{"compound": "Fe6MoTi2", "space_group": "R-3m", "system": "(10-14) face", "method": "r²SCAN", "specific surface energy [J m-2]": 2.6}
{"compound": "low-temperature phase MnBi", "space_group": "P63/mmc", "method": "r²SCAN", "crystal density [g cm⁻³]": 9.01, "E_compound − E_competing phases [meV/atom]": -45, "cohesive energy of the solid [eV/atom]": 2.80, "DOS at E_F [per eV per atom]": 0.38, "experimental value": "density = 9040 kg/m³, or 9.04 g/cm³ (NiAs type)"}
{"compound": "niobium trisulphide-HP", "method": "r2SCAN+rVV10", "crystal density [g cm⁻³]": 4.24, "E_compound − E_competing phases [meV/atom]": 46, "cohesive energy of the solid [eV/atom]": 4.93, "DOS at E_F [per eV per atom]": 0.09, "experimental value": "NbS3 (distorted ZrSe3 type, P-1): density = 4.143 g/cm³"}
{"compound": "MnCo2ZnO4", "space_group": "Pm", "method": "r2SCAN+U", "mean atomic volume [Å3/atom]": 12}
{"compound": "HfAg2SiO5", "space_group": "Pna2_1", "method": "r²SCAN", "mean atomic volume [Å3/atom]": 13}
{"compound": "beta-sodium aluminum dioxide", "system": "(011) face", "method": "r2SCAN+rVV10", "specific surface energy [J m-2]": 1.6}
{"compound": "Al3OF7", "space_group": "Cmcm", "method": "GW (G0W0 from r2SCAN)", "computed electronic band gap [eV]": 11.6}
{"compound": "Ba5C2F2", "space_group": "I4/mmm", "method": "r²SCAN", "remark": "the magnetic order is undecided", "magnetic moment [Bohr magnetons per atom]": 0.3}
{"compound": "IrNiMn4As", "space_group": "P4/mmm", "method": "r²SCAN", "magnetic moment [Bohr magnetons per atom]": 0.0}
{"compound": "B2 CoTi", "system": "ISPIN = 1", "method": "r²SCAN", "crystal density [g cm⁻³]": 6.90, "cohesive energy of the solid [eV/atom]": 4.95, "DOS at E_F [per eV per atom]": 1.413}
{"compound": "Ir9Os3Fe4", "space_group": "Pm-3n", "method": "r²SCAN", "modulus of elasticity in shear [GPa]": 164, "Young's modulus E [GPa]": 418}
{"compound": "ZrRhMnO5", "space_group": "Cc", "method": "r2SCAN+U", "mean atomic volume [Å3/atom]": 11}
{"compound": "Al2Ru3MnZr6O2", "space_group": "R-3m", "system": "(10-11) face", "method": "r²SCAN", "specific surface energy [J m-2]": 2.0}
{"compound": "Al2GaScO6", "space_group": "Cm", "system": "(100) face", "method": "r²SCAN", "specific surface energy [J m-2]": 0.7}
{"compound": "Hg2Ag2GeO5", "space_group": "P-4", "method": "r2SCAN+rVV10", "ΔE_f [eV/atom]": -0.8}
{"compound": "CuLa3O5", "space_group": "P1", "method": "r²SCAN", "ΔE_f [eV/atom]": -3.1}
{"compound": "lithium iron sulfate fluoride", "space_group": "C2/c", "method": "r2SCAN+U", "modulus of elasticity in shear [GPa]": 35, "Young's modulus E [GPa]": 92}
{"compound": "Y2CoS2O14Te2", "space_group": "P-1", "method": "r2SCAN+U", "remark": "the magnetic order is undecided", "magnetic moment [Bohr magnetons per atom]": 0.1}
{"compound": "Si3BP5", "space_group": "Cm", "method": "r2SCAN+rVV10", "mean atomic volume [Å3/atom]": 20}
{"compound": "tungsten diphosphide", "space_group": "P6_3/mmc", "method": "the learned potential PET-MAD, at its own relaxed structure and not DFT's", "volume after relaxation with a machine learning potential [Å3/atom]": 16.49, "MLFF-predicted E_form after MLFF relaxation [eV/atom]": -0.403, "machine-learned force field energy above the hull of competing phases at MLFF-optimised geometries [meV/atom]": -26, "experimental value": "WP2 (Cmc21): volume = 14.64 Å³/atom (diffraction)"}
{"compound": "PbBiO2Br", "space_group": "I4mm", "method": "r2SCAN+rVV10", "crystal density [g cm⁻³]": 8.69, "cohesive energy of the solid [eV/atom]": 3.94}
{"compound": "SrTeF6", "space_group": "P21/c", "method": "r²SCAN", "crystal density [g cm⁻³]": 4.49, "E_compound − E_competing phases [meV/atom]": 8, "cohesive energy of the solid [eV/atom]": 4.17}
{"compound": "Ni4Co3V9B18N18Cl32", "space_group": "P3m1", "method": "r2SCAN+rVV10", "modulus of elasticity in shear [GPa]": 28, "Young's modulus E [GPa]": 73}
{"compound": "Sc3In3N2O2F20", "space_group": "P1", "system": "start: r²SCAN", "method": "G0W0 from r2SCAN", "min. E_g^dir (G0W0, r2SCAN start) [eV]": 7.31, "difference between the direct and fundamental band gaps (G0W0 from r2SCAN) [eV]": 0.05}